DFT results

InAl2N3 (space group Cc), -1.5% biaxial strain in the (001) plane by DFT-PBE -> hole mass (harmonic mean over directions) 0.770 m_e
ordered CuGa0.5Al0.5O2 (space group P2/m), at 10 GPa by DFT-PBE (remark: doubtful) -> hole mass (harmonic mean over directions) 1.019 m_e
ordered PbZr0.5Ti0.5O3 (space group Amm2) by PBE+U (remark: doubtful) -> hole mass (harmonic mean over directions) 0.602 m_e
La3LuO6 (space group Cm) by BLYP+D3(BJ)-ATM (remark: doubtful) -> hole mass (harmonic mean over directions) 2.938 m_e
wurtzite gallium phosphide by r²SCAN+D3(BJ) -> hole mass (harmonic mean over directions) 0.269 m_e [experimental value: GaP (sphalerite, F-43m): hole mass = 0.67 m_e]
Bi3AsS3 (space group R3m) by DFT-PBEsol -> hole mass (harmonic mean over directions) 0.621 m_e
theta-alumina, +4.5% uniaxial strain along [010] by DFT-PBE (remark: doubtful) -> hole mass (harmonic mean over directions) 5.715 m_e
ordered Na0.5Li1.5CO3 (space group C2/m), at 4 GPa by PBE+D3 (remark: doubtful) -> hole mass (harmonic mean over directions) 2.690 m_e
CsCl-type cesium iodide, at 2 GPa by DFT-PBE -> hole mass (harmonic mean over directions) 0.825 m_e
ordered Ba0.5Sr0.5Hf0.5Ti0.5O3 (space group P4/nmm), -2.25% biaxial strain in the (001) plane by DFT-r2SCAN (remark: doubtful) -> hole mass (harmonic mean over directions) 1.409 m_e
ordered Cd0.75Hg0.25Te (space group R3m) by DFT-r2SCAN -> hole mass (harmonic mean over directions) 0.127 m_e
ordered In0.5Al0.5P0.75As0.25 (space group R3m), -2.4% biaxial strain in the (0001) plane by RPBE -> hole mass (harmonic mean over directions) 0.248 m_e
YLuO3 (space group R32), -2% biaxial strain in the (11-20) plane by DFT-PBE (remark: doubtful) -> hole mass (harmonic mean over directions) 1.937 m_e
CrMoO6, sheet by DFT-PBEsol -> hole mass (harmonic mean over directions) 1.160 m_e
Ba3Al2ZrO8 (space group Cm), on the lattice of Ba3Al2TiO8 by PBE+U -> hole mass (harmonic mean over directions) 2.829 m_e
ordered BaZr0.5Ti0.5O3 (space group P4/mmm), at 12 GPa by DFT-PBEsol (remark: doubtful) -> hole mass (harmonic mean over directions) 1.129 m_e
ordered Sn0.1Si0.4Ge0.5 (space group Cm), +1.6% uniaxial strain along [001] by GFN1-xTB (tight binding) (remark: doubtful: the gap is so narrow that the bands may be inverted) -> hole mass (harmonic mean over directions) 0.161 m_e
ordered Hf0.6Ti0.4O2 (space group I4/mmm) by rSCAN (remark: doubtful) -> hole mass (harmonic mean over directions) 0.657 m_e
Li2Sn2O5 (space group Ccc2), +1.5% uniaxial strain along [010] by DFT-PBEsol (remark: doubtful) -> hole mass (harmonic mean over directions) 3.334 m_e
ordered In0.5Ga0.5Se (space group R3m) by r²SCAN+D4 -> hole mass (harmonic mean over directions) 0.204 m_e
cubic LaAlO3 (space group Pm-3m), -2% uniaxial strain along [110] by DFT-PBEsol (remark: doubtful) -> hole mass (harmonic mean over directions) 0.885 m_e
Sr2ZrSnO6 (space group I4/m) by DFT-PBE (remark: doubtful) -> hole mass (harmonic mean over directions) 2.362 m_e
manganese dioxide (space group P42nm) by PBE+U -> hole mass (harmonic mean over directions) 1.652 m_e, largest spin moment on one atom 2.807 μB [experimental value: MnO2 (rutile, P42/mnm): ordered moment = 2.34 μB (for Mn, neutron scattering)]
cubic magnesium germanide, at 0.5 GPa by DFT (LDA) (remark: doubtful: the gap is so narrow that the bands may be inverted) -> hole mass (harmonic mean over directions) 0.167 m_e [experimental value: Mg2Ge (Fm-3m) at ambient pressure: hole mass = 0.31 m_e]
SrCaTi2O6 (space group Cmmm) by DFT-r2SCAN -> hole mass (harmonic mean over directions) 1.150 m_e
cubic SrSnO3 (space group Pm-3m) by DFT-PBEsol (remark: doubtful) -> hole mass (harmonic mean over directions) 0.990 m_e
AsB3O6 (space group C2), +3% uniaxial strain along [001] by DFT-PBEsol -> hole mass (harmonic mean over directions) 2.395 m_e, energy relative to the unstrained cell 4.196 meV/atom, uniaxial stress, positive in tension 4.409 GPa
Mg2ZnSTe2 (space group P3m1) by DFT-PBE -> hole mass (harmonic mean over directions) 0.365 m_e
ordered In0.5Ga0.5S0.125Se0.875 (space group P3m1) by DFT (LDA) -> hole mass (harmonic mean over directions) 0.131 m_e
RbLaS2 (space group R-3m), +0.8% uniaxial strain along [0001] by DFT-PBEsol -> hole mass (harmonic mean over directions) 0.753 m_e, energy relative to the unstrained cell 0.268 meV/atom, uniaxial stress, positive in tension 0.402 GPa
AlB3N4 (space group Pm), +5.4% shear strain between [100] and [010] by DFT (LDA) -> hole mass (harmonic mean over directions) 0.965 m_e
TiBrCl (space group P4/nmm) by DFT-PBE -> hole mass (harmonic mean over directions) 2.447 m_e, largest spin moment on one atom 1.632 μB